First-principles data

[rVV10] monoclinic C16H10ZnN4S4 (space group C2, no. 5), -1% (010) biaxial strain: calculated band gap = 2.56 eV
[LDA (VWN)] tetragonal Rh4LiGaGe2 (space group P4/mmm, no. 123), in the Co4LiGaGe2 lattice: calculated band gap = 0.00 eV
[OFR2] orthorhombic In3BN2As2 (space group Pmm2, no. 25): formation energy = 0.17 eV per atom
[PET-OMat-S (machine-learned potential)] tetragonal FeZn2InN (space group P4/mmm, no. 123) (remark: not the ground state): volume = 14.5 Å³ per atom
[GLLB-SC] Sn2Ge2SeSTe2 (space group Pm): calculated band gap = 0.64 eV
[PBEsol+DMFT] L21 TiPd2Al: largest lasting moment of a d shell in the paramagnet = 0.238 μB, largest instantaneous moment of a d shell = 1.601 μB, mass enhancement of the quasiparticles = 1.185
[MACE-MPA-0 (machine-learned potential)] CdGeZn2O4 (space group P2/m): bulk modulus = 141 GPa
[PBEsol] orthorhombic Mn3Ga (space group Pmm2, no. 25) (remark: doubtful): net magnetic moment = 0.32 μB per atom [measured: Mn3Ga (D022, I4/mmm): saturation moment per atom 0.26 μB]
[MS2] tetragonal Ba2HFBr2 (space group P-4m2, no. 115): mean electron effective mass = 0.56 electron masses
[r2SCAN] orthorhombic BaFe2Ga5 (space group Immm, no. 71): density = 6.479 g/cm³, mean distance to the nearest neighbour = 2.576 Å, lattice constant a = 4.107 Å, lattice constant b = 7.132 Å, lattice constant c = 10.46 Å, mean distance from the Fe site to its 7 nearest neighbours = 2.500 Å
[PBEsol] BaEuAg2Cu2Ge4 (space group C222), -1% uniaxial strain along [001]: volume = 19.7 Å³ per atom
[r2SCAN+D3(BJ)] C20H10N2 (space group P-1), at 6 GPa (remark: doubtful): hole mass (harmonic mean over directions) = 2.033 m_e
[vdW-DF-C09] rhombohedral KLi3S2 (space group R-3m, no. 166): elastic constant C13 = 6.70 GPa, elastic constant C33 = 80.07 GPa, elastic constant C44 = 11.45 GPa, Poisson's ratio (Hill average) = 0.289, longitudinal speed of sound in a polycrystal = 5.477 km/s, transverse speed of sound in a polycrystal = 2.981 km/s
[HSEsol] cubic Rb3RhH6 (space group Fm-3m, no. 225): calculated smallest direct gap = 4.582 eV
[r2SCAN+rVV10] tetragonal Cr2B, -2% (001) biaxial strain: volume = 9.0 Å³ per atom [measured: unstrained Cr2B (I4/mcm): volume 9.67 Å³/atom (diffraction)]
[r2SCAN] tetragonal LaTaO4 (space group I4_1/a, no. 88), under 10 GPa: lattice constant a = 5.310 Å, lattice constant c = 11.15 Å, density = 8.106 g/cm³, mean distance to the nearest neighbour = 1.965 Å, shortest distance from La to its first shell of neighbours = 2.439 Å, longest distance from La to its first shell of neighbours = 2.443 Å
[B3LYP] Na2ZnGeTe4 (space group I-4), on the lattice of Na2ZnSnTe4: calculated band gap = 2.23 eV
[PBEsol] LiZn2GaS4 (space group I-42m): formation energy = -0.93 eV per atom
[MGGAC] Zr2WTiTe8 (space group C2/m), -4.5% biaxial strain in the (100) plane: density of states within about 0.4 eV of the Fermi level = 0.498 states/eV per atom
[HSE12s] rhombohedral Cu2AlGaO4 (space group R-3m, no. 166): calculated smallest direct gap = 4.255 eV, hole mass (harmonic mean over directions) = 2.425 m_e, shear modulus (Hill average) = 73.12 GPa, Young's modulus (Hill average) = 193.7 GPa, elastic constant C11 = 296.1 GPa, elastic constant C12 = 91.69 GPa
[MACE-MPA-0 (machine-learned potential)] trigonal Ba3CaHf2O8 (space group P-3m1, no. 164): lowest optical phonon at the zone centre (negative if imaginary) = -105.6 cm⁻¹
[SevenNet-0 (machine-learned potential)] monoclinic Ni3Au8 (space group C2/m, no. 12): bulk modulus = 139 GPa
[MS1] tetragonal Hf3Ga2 (space group P4/mbm, no. 127): formation energy = -0.50 eV per atom
[rev-vdW-DF2] SbSeI (space group P63mc): mean electron effective mass = 1.98 electron masses
[BEEF-vdW] Nb3SnO6 (space group P6322): calculated band gap = 0.00 eV
[TM] Zr8Co6PdPt (space group P2/m): density of states within about 0.4 eV of the Fermi level = 0.892 states/eV per atom, spin polarisation near the Fermi level = 18.31 %, largest spin moment on one atom = 1.367 μB
[HSE06] Pb3Ge2O7 (space group R-3c), on the lattice of Pb3Si2O7: calculated band gap = 2.78 eV
[HSE06] tetragonal Sc5PdIn4 (space group P4/mmm, no. 123), in the Sc5PdGe4 lattice: density of states within about 0.2 eV of the Fermi level = 0.408 states/eV per atom
[PBEsol] Au4AgCuAl2 (space group R-3m): volume = 15.6 Å³ per atom
[PBEsol] monoclinic Hg3SnPb2As3Sb3 (space group Cm, no. 8): density of states within about 0.4 eV of the Fermi level = 0.185 states/eV per atom, shear modulus (Hill average) = 13.14 GPa, Young's modulus (Hill average) = 35.80 GPa, Poisson's ratio (Hill average) = 0.362, longitudinal speed of sound in a polycrystal = 2.850 km/s, transverse speed of sound in a polycrystal = 1.325 km/s
[r2SCAN] NiAu4 (space group I4/mmm): density = 17.48 g/cm³, mean distance to the nearest neighbour = 2.739 Å, lattice constant a = 2.937 Å, lattice constant c = 18.66 Å, mean distance from the Ni site to its 12 nearest neighbours = 2.732 Å
[PBEsol+U] CaNiF6 (space group R-3), +3.6% biaxial strain in the (11-20) plane, other dimensions held: calculated smallest direct gap = 2.043 eV